DFT results

At the SevenNet-0 (machine-learned potential) level, Nb2SeC (space group Imm2) (remark: doubtful: it relaxed to a cell whose proportions differ from the given one's by over 8%) shows a formation energy from the elements of -0.42 eV atom⁻¹.
According to SevenNet-l3i5 (machine-learned potential), GeSiSn (space group Cm) (+1.6% biaxial strain in the (100) plane, other dimensions held) has an energy difference ΔE with respect to the unstrained lattice of 5.297 meV atom⁻¹ and a mean in-plane stress σ_∥ (positive = tensile) of 1.956 GPa.
According to EAM (force field), PtPb4 (space group Ccce) (remark: doubtful: it relaxed to a cell whose proportions differ from the given one's by over 8%) has an atomic volume of 29.2 Å³ per atom. Experimentally, PtPb4 (P4/nbm) has a volume of 26.55 Å³/atom (diffraction).
At the rev-vdW-DF2 level, C4Ge2Ta3Zr3 (space group P3m1) shows an atomic volume of 17.5 Å³ per atom.
At the PBE level, ClCsI2Sn (space group Pmmm) shows a speed of sound (shear waves, polycrystal) of 1.191 km/s and a θ_D^el of 112.7 K.
At the r²SCAN+D3(BJ) level, rhombohedral antimony triiodide (space group R-3) shows an atomic volume of 41.6 Å³ per atom. When it is measured, the volume is 42.20 Å³/atom (diffraction).
At the GW (G0W0@PBEsol) level, ordered Ga0.5Al0.5As (space group P3m1) shows a computed band gap E_g of 1.73 eV.
At the TPSS level, AlGa2P2Sb (space group P3m1) shows a formation energy from the elements of -0.31 eV atom⁻¹.
According to PET-OMat-S (machine-learned potential), Au2CoCu (space group C2/m) has a Voigt–Reuss–Hill shear modulus of 32.69 GPa, an isotropic Young's modulus in the Voigt–Reuss–Hill (VRH) scheme of 90.89 GPa, a ν_H of 0.390, a polycrystalline longitudinal sound velocity of 3.570 km/s, a speed of sound (shear waves, polycrystal) of 1.514 km/s and a θ_D^el of 206.5 K.
According to LAK, manganese metagermanate ilmenite (at 20 GPa) has a harmonic average of the effective mass of holes over crystal directions of 2.773 m_e and a largest single-site spin moment (m_max) of 4.474 μ_B. In experiments on MnGeO3 (R-3) at ambient pressure, the ordered moment is 4.6 μB (for Mn, 4.2 K, time-of-flight neutron powder diffraction).
At the PBEsol level, γ-cuprous bromide (+1.6% uniaxial strain along [110], other dimensions held) shows a mean nearest-neighbour distance of 2.432 Å, a shortest Cu nearest-neighbour distance of 2.432 Å and a longest Cu bond length in the first coordination shell of 2.434 Å.
According to PBEsol, AgGa (space group Cmmm) has a density of states within about 0.2 eV of the Fermi energy of 0.269 states/eV per atom and a ⟨v_F⟩ of 11.43 10⁵ m/s.
According to LDA, 15R-ZnS (space group R3m) (+1% uniaxial strain along [1-100]) has a computed E_g^dir of 1.735 eV. Experiment gives unstrained ZnS (zincblende, F-43m) a band gap of 3.7 eV (300 K).
At the PBE level, BaBi2Re (space group I-4m2) shows a formation energy from the elements of 0.10 eV atom⁻¹.
According to SevenNet-l3i5 (machine-learned potential), NaCl-type lanthanum nitride has a bulk modulus K of 127 GPa. Experimentally, LaN (Fm-3m) has a bulk modulus of 135 GPa (rocksalt (B1), powder, 300 K, high-pressure XRD).
According to rVV10, Ga5SbSe2Te7 (space group P3m1) has an atomic volume of 27.9 Å³ per atom.